## orthorhombic Cu3Zn2Ca in Cmmm, No. 65, uniaxially strained by -3% along [100]
PBEsol results
volume: 15.2 Å³/atom

## GaAl3N4 in P-43m
HSE06 results
calculated smallest direct gap: 4.679 eV
measured: GaAl3N4 (alloy, P63mc): band gap = 5.2 eV (film, doped, 295 K, photoluminescence)

## beta-quartz GeO2 in P6222, No. 180
MACE-MPA-0 (machine-learned potential) results
energy relative to the P63/mmc structure: -51.09 meV/atom

## 8H-SiC
MEAM (force field) results
volume: 10.4 Å³/atom
measured: volume = 10.34 Å³/atom (8-layer polytype, diffraction)

## orthorhombic Zn2Cd2MgTe5 in Imm2, No. 44
rSCAN results
mean electron effective mass: 0.12 m_e

## trigonal Al2NP in P3m1, No. 156
LDA results
elastic constant C44: 50.54 GPa
Poisson's ratio (Hill average): 0.295
Vickers hardness (empirical estimate): 8.797 GPa
longitudinal speed of sound in a polycrystal: 8.457 km/s
transverse speed of sound in a polycrystal: 4.558 km/s
elastic Debye temperature: 619.1 K

## NaNdO2 in I41/amd
PBE results
remark: not the ground state; doubtful: the run may have ended in a false, metastable or unconverged electronic or spin state
density: 5.333 g/cm³
mean distance to the nearest neighbour: 2.380 Å
lattice constant a: 4.771 Å
lattice constant c: 10.90 Å
mean distance from the Nd site to its 6 nearest neighbours: 2.398 Å
measured: a = 4.741, c = 10.862 Å (tetragonal α-LiFeO2 structure)

## Na2CoGaO4 in C2/m, +0.8% uniaxial strain along [010]
PBEsol results
volume: 9.8 Å³/atom

## tetragonal NiCo2Fe3 in P4/mmm, No. 123
PBEsol results
density of states within about 0.2 eV of the Fermi level: 1.019 states/eV per atom
spin polarisation near the Fermi level: -72.43 %
largest spin moment on one atom: 2.747 μB

## hexagonal Sn3Ga2Eu4Mg3 in P63/mmc, No. 194
PBE+U results
net magnetic moment: 2.45 μB/atom

## tetragonal Sc2BaSi2 in P4mm, No. 99
PBE results
volume: 33.7 Å³/atom

## rhombohedral AlFe2BiO6 in R3, No. 146
revPBE results
net magnetic moment: 0.00 μB/atom

## tetragonal Al2GaScN4 in P4mm, No. 99, uniaxially strained by -3% along [100]
PBE results
lattice constant c: 8.545 Å
density: 4.910 g/cm³
mean distance to the nearest neighbour: 2.036 Å
shortest distance from Ga to its first shell of neighbours: 2.063 Å
longest distance from Ga to its first shell of neighbours: 2.366 Å
mean transverse strain: 0.610 %

## V3Re in P4/mmm
LDA (VWN) results
density of states within about 0.2 eV of the Fermi level: 1.057 states/eV per atom
mean Fermi velocity: 3.971 10⁵ m/s

## orthorhombic ordered Mg0.6Cd0.4O in Immm, No. 71, +2% (001) biaxial strain
PBEsol results
calculated smallest direct gap: 1.835 eV

## tetragonal PbK2Br6 in P4/mnc, No. 128
PET-MAD-S 1.6 (machine-learned potential) results
shear modulus (Hill average): 6.26 GPa
Young's modulus (Hill average): 16.28 GPa
elastic constant C11: 21.87 GPa
elastic constant C12: 8.21 GPa
elastic constant C13: 8.78 GPa
elastic constant C33: 27.23 GPa

## FeTiO3 in R3c
SevenNet-l3i5 (machine-learned potential) results
volume: 10.9 Å³/atom
measured: FeTiO3 (R-3): volume = 10.53 Å³/atom (diffraction)

## orthorhombic Ba3P4 in Fdd2, No. 43, with the lattice vectors of Sr3P4
r2SCAN results
calculated band gap: 0.36 eV

## WMoS4, sheet, +0.75% uniaxial strain along a shortest lattice vector
HSE06 results
calculated band gap: 2.19 eV

## wurtzite AlN in P63mc, -2.25% uniaxial strain along [11-20]
GW (G0W0@PBE) results
calculated band gap: 5.68 eV
measured: unstrained AlN (wurtzite, P63mc): band gap = 6.2 eV (300 K, direct)

## rhombohedral GaSc3O6 in R3, No. 146, +3% (11-20) biaxial strain
r2SCAN results
lattice constant c: 14.49 Å
density: 4.297 g/cm³
mean distance to the nearest neighbour: 2.022 Å
shortest distance from Sc to its first shell of neighbours: 2.041 Å
longest distance from Sc to its first shell of neighbours: 2.272 Å
strain normal to the (11-20) plane: -2.632 %

## Zr2HfS6, 2D form, uniaxial strain εyy = +0.75%, y in-plane and ⊥ shortest lattice vector
PBEsol results
energy relative to the unstrained cell: 0.454 meV/atom
uniaxial stress, positive in tension: 0.568 N/m

## tetragonal Nb5Te4 in I4/m, No. 87
PBEsol results
density of states within about 0.2 eV of the Fermi level: 0.599 states/eV per atom

## trigonal ZnCdCaSb2 in P3m1, No. 156, -1% (0001) biaxial strain
PBEsol results
lattice constant a: 4.477 Å
lattice constant c: 7.495 Å
density: 5.889 g/cm³
mean distance to the nearest neighbour: 2.833 Å
shortest distance from Ca to its first shell of neighbours: 3.153 Å
longest distance from Ca to its first shell of neighbours: 3.187 Å